{"formula": "HfTi₂N₃", "sg": "I4/mmm, No. 139", "case": "(110) surface plane, thickness t = 4.4 Å", "xc": "r²SCAN+rVV10", "workfunction [eV]": 2.43}
{"formula": "omega-phase titanium", "case": "(10-10) surface plane, thickness t = 18.5 Å", "xc": "rev-vdW-DF2", "workfunction [eV]": 3.58, "lab value": "Ti (P63/mmc): work function = 4.33 eV"}
{"formula": "SrNi₂Ge₂", "sg": "I4/mmm, No. 139", "case": "(100) surface plane, thickness t = 8.4 Å", "xc": "PBE", "workfunction [eV]": 3.89}
{"formula": "antifluorite magnesium germanide", "sg": "Fm-3m, No. 225", "case": "(311) surface plane, thickness t = 5.8 Å", "xc": "PBEsol", "workfunction [eV]": 4.23}